DFT results

At the r²SCAN level, B2Al5As4Bi3 in R3m (at 2 GPa) shows a cell volume per atom of 23.1 Å3/atom. According to PET-OMat-S+D3(BJ) (machine-learned potential), Ca₄As₂ClI in R3̄m has a cell volume per atom of 27.7 Å3/atom. At the GGA-PBEsol level, CeZnIn in P6₃/mmc (ε_biax = +2.25% in the (112̄0) plane) shows a cell volume per atom of 23.2 Å3/atom. At the LDA level, Pb2In2S3Po2 in P-3m1 shows a cell volume per atom of 26.7 Å3/atom. According to r²SCAN, SnSb2O6 in C2/c (-1.6% biaxial strain in the (001) plane) has a cell volume per atom of 12.5 Å3/atom. At the r²SCAN+D3(BJ) level, As₂S₂Se in R3m shows a cell volume per atom of 21.0 Å3/atom. At the r²SCAN level, Sr₃Mg₂Ag₂Bi₄ in P3̄m1 (ε_biax = -1.2% in the (0001) plane) shows a cell volume per atom of 30.7 Å3/atom. According to HSE06, MgZrAu in P4/nmm has a cell volume per atom of 20.3 Å3/atom. At the r²SCAN level, CdHg₃Zn₃S₇ in R3m shows a cell volume per atom of 23.1 Å3/atom. At the GGA-PBEsol level, Sr₄ZnSi₃ in Pmm2 shows a cell volume per atom of 27.8 Å3/atom. According to GGA-PBEsol, Sr₂Pd₃AgBi₄ in P4̄m2 has a cell volume per atom of 25.5 Å3/atom. At the GGA-PBEsol level, In2Ga3AlAs6 in C222 (+3% biaxial strain in the (001) plane) shows a cell volume per atom of 25.2 Å3/atom. According to GGA-PBEsol, MnFe₂Ni₈ in C2/m (+3.6% uniaxial deformation along [100]) has a cell volume per atom of 10.9 Å3/atom. According to r²SCAN+rVV10, Ni₂CuSn in Fm3̄m has a cell volume per atom of 12.9 Å3/atom. In the lab, Ni2CuSn (Fm-3m) shows a volume of 13.05 Å³/atom (diffraction). According to GGA-PBEsol, MnGaGe in P4/nmm (ε_biax = +1.2% in the (001) plane) has a cell volume per atom of 14.7 Å3/atom. According to WC, IrGe in Pnma has a cell volume per atom of 15.5 Å3/atom. In experiments on it, the volume is 15.37 Å³/atom (diffraction). According to GGA-PBEsol, Mg₂SSe in P4/mmm has a cell volume per atom of 18.8 Å3/atom. According to r²SCAN+D3(BJ), Hf5S6Te4 in P3m1 (+2.25% biaxial strain in the (0001) plane) has a cell volume per atom of 26.3 Å3/atom. According to r²SCAN, CaVIrGe₂ in I4̄m2 (remark: doubtful) has a cell volume per atom of 18.1 Å3/atom. At the GGA-PBEsol level, Y4Ga5Ge in C2/m shows a cell volume per atom of 21.1 Å3/atom. According to GGA-PBEsol, In₄Bi in Cmce has a cell volume per atom of 29.0 Å3/atom. At the SevenNet-0 (machine-learned potential) level, NbSn2 in Fddd (at 3 GPa) shows a cell volume per atom of 22.0 Å3/atom. When NbSn2 (Fddd) at ambient pressure is measured, the volume is 22.12 Å³/atom (diffraction). At the HSE12s level, Hf₂Ti₄NiSb in Pm (ε_biax = -1.6% in the (100) plane) shows a cell volume per atom of 17.3 Å3/atom. At the GGA-PBEsol level, Ir₃B₂ in Imma (-1% uniaxial deformation along [001]) shows a cell volume per atom of 11.6 Å3/atom. At the rev-vdW-DF2 level, AgNCO in P21/m (at 3 GPa) shows a cell volume per atom of 13.3 Å3/atom. Measurements on AgNCO (P21/m) at ambient pressure find a volume of 14.89 Å³/atom (diffraction). At the HSE06 level, BaF₂ in P4/nmm shows a cell volume per atom of 18.4 Å3/atom. In experiments on BaF2 (Fm-3m), the volume is 19.86 Å³/atom (diffraction). At the r²SCAN level, Ta₂W₆NbMo in Amm2 shows a cell volume per atom of 16.4 Å3/atom. At the GGA-PBEsol level, Fe₂NiPtGe₈ in Immm shows a cell volume per atom of 17.5 Å3/atom. According to GGA-PBEsol, Rb₃TcO₄ in I4̄2m (-2% uniaxial deformation along [100]) has a cell volume per atom of 20.7 Å3/atom. According to r²SCAN, SrLi₂O₂ in I4₁/amd has a cell volume per atom of 13.7 Å3/atom. At the rigid-ion Morse (force field) level, Ba₂SrTi₃O₉ in Cm (remark: doubtful) shows a cell volume per atom of 12.6 Å3/atom. According to GGA-PBEsol, TiMn₂Ga₅ in I4/mmm has a cell volume per atom of 13.9 Å3/atom.